In2SeS (Cm, no. 8) / PBE+D3(BJ) / volume: 27.8 Å³ per atom
WTi (P2_1/m, no. 11) / rev-vdW-DF2 (remark: without LO-TO splitting) / highest zone-center phonon frequency: 257 cm⁻¹
alpha-LiFeO2-type InLiO2, under uniaxial strain of +2% in the [001] direction / GGA-PBE / computed smallest direct gap: 2.089 eV
TiZr2SiO8 (I-4m2, no. 119), biaxial ε∥ = -1%, (001) plane / GGA-PBE / lattice constant a: 6.702 Å / lattice constant c: 6.269 Å / density: 4.558 g/cm³ / mean distance to the nearest neighbour: 1.790 Å / shortest distance from O to its first shell of neighbours: 1.648 Å / longest distance from O to its first shell of neighbours: 1.798 Å
NbVCN (P3m1, no. 156), +3% (11-20) biaxial strain, out-of-plane dimension fixed / PW91 / density of states within about 0.2 eV of the Fermi level: 0.555 states/eV per atom / mean Fermi velocity: 3.183 10⁵ m/s
RuSi (Pm-3m), on the lattice of CoSi / PET-OMat-S (machine-learned potential) (remark: without LO-TO splitting) / highest zone-center phonon frequency: 367 cm⁻¹
AlGaInSb3 (P3m1, no. 156), under uniaxial strain of +2.4% in the [11-20] direction / MACE-MPA-0 (machine-learned potential) / volume: 32.2 Å³ per atom
WS3 (Pm-3m, no. 221), biaxial ε∥ = +4.5%, (001) plane / optB88-vdW / volume: 27.7 Å³ per atom
TiZrSr2O6 (Fm-3m, no. 225), biaxial ε∥ = +2%, (111) plane / GLLB-SC / computed band gap: 4.60 eV
Hf2InY2N5 (R-3m, no. 166) / GGA-PBE / density: 8.268 g/cm³ / mean distance to the nearest neighbour: 2.350 Å / lattice constant a: 3.346 Å / lattice constant c: 44.72 Å / mean distance from the Y site to its 6 nearest neighbours: 2.403 Å
Gd2O3 (Ia-3, no. 206) / MACE-MPA-0 (machine-learned potential) / volume: 16.0 Å³ per atom [expt.: volume 15.70 Å³/atom (diffraction)]
Al2GaBSb4 (Pm, no. 6) / MACE-MPA-0+D3(BJ) (machine-learned potential) / volume: 26.0 Å³ per atom
WSTe (P6_3mc, no. 186) / r²SCAN (remark: doubtful: it includes the strain energy of another functional's geometry) / formation energy: -0.44 eV per atom
Ge9Si5 (R3m, no. 160), biaxial ε∥ = -1.6%, (0001) plane / MACE-MPA-0 (machine-learned potential) / energy relative to the unstrained cell: 6.225 meV/atom / mean in-plane stress, positive in tension: -2.888 GPa
2H-SiC, under uniaxial strain of -1.5% in the [11-20] direction / PBE0@PBE / computed smallest direct gap: 5.772 eV [expt.: unstrained SiC (3C, F-43m): smallest direct gap 5.8 eV (X5v-X1c critical point transition, assigned with band calculation, reflectivity)]
SrBaO2 (Imma, no. 74), C2/m ordered phase / LDA / formation energy: -2.92 eV per atom
IrRhO4 (Cmmm, no. 65), biaxial ε∥ = -2%, (100) plane / GGA-PBE / density of states within about 0.2 eV of the Fermi level: 0.536 states/eV per atom / energy relative to the unstrained cell: 18.00 meV/atom / mean in-plane stress, positive in tension: -13.53 GPa
Cd9ScLu2 (P-3m1, no. 164) / PET-MAD-S 1.6 (machine-learned potential) (remark: without LO-TO splitting) / highest zone-center phonon frequency: 175 cm⁻¹
Sn5C3Ge2 (P3m1, no. 156) / GGA-PBEsol / density of states within about 0.2 eV of the Fermi level: 0.251 states/eV per atom
tetragonal ZrO2, P = 6 GPa / GGA-PBEsol / volume: 10.8 Å³ per atom [expt.: ZrO2 (P42/nmc) at ambient pressure: volume 11.13 Å³/atom (diffraction)]
PbHfGeSiO8 (P2, no. 3) / MACE-MPA-0 (machine-learned potential) / volume: 10.9 Å³ per atom
InAgClBr (Amm2, no. 38) / rev-vdW-DF2 (remark: doubtful) / hole mass (harmonic mean over directions): 0.759 m_e
Fe3Zr2Ge (P6_3/mmc, no. 194) / GGA-PBE / density of states within about 0.4 eV of the Fermi level: 0.591 states/eV per atom / spin polarisation near the Fermi level: -7.33 % / largest spin moment on one atom: 1.701 μB
Ni5Zn4Ga (P4/m), -3.6% uniaxial strain along [001] / GGA-PBE / volume: 12.1 Å³ per atom
rock salt CsF, P = 4 GPa / HSE06@PBE / computed band gap: 7.48 eV [expt.: CsF (rocksalt, Fm-3m) at ambient pressure: band gap 9.9 eV]
Na3SbO4 (P-43n), +2% biaxial strain in the (111) plane / GGA-PBEsol / mean electron effective mass: 0.40 electron masses
Re2S3Te (P3m1, no. 156) / GGA-PBE / computed band gap: 0.00 eV
SnPbI4 (R-3m, no. 166) / HSE / computed smallest direct gap: 2.532 eV
HgCd5S6 (P-3m1, no. 164) / GGA-PBEsol / volume: 19.9 Å³ per atom
SnTiBa2O6 (P4/mmm, no. 123), +2.4% [001] uniaxial strain, lateral dimensions fixed / r²SCAN (remark: doubtful) / hole mass (harmonic mean over directions): 1.489 m_e
MoWO6 (P4/n, no. 85), under uniaxial strain of -2% in the [100] direction / PET-OMat-S (machine-learned potential) / volume: 13.9 Å³ per atom
Bi6YNa (P4/mmm, no. 123), P = 6 GPa / GGA-PBEsol / lattice constant a: 4.670 Å / lattice constant c: 9.713 Å / density: 10.70 g/cm³ / mean distance to the nearest neighbour: 3.303 Å / shortest distance from Y to its first shell of neighbours: 3.303 Å / longest distance from Y to its first shell of neighbours: 3.375 Å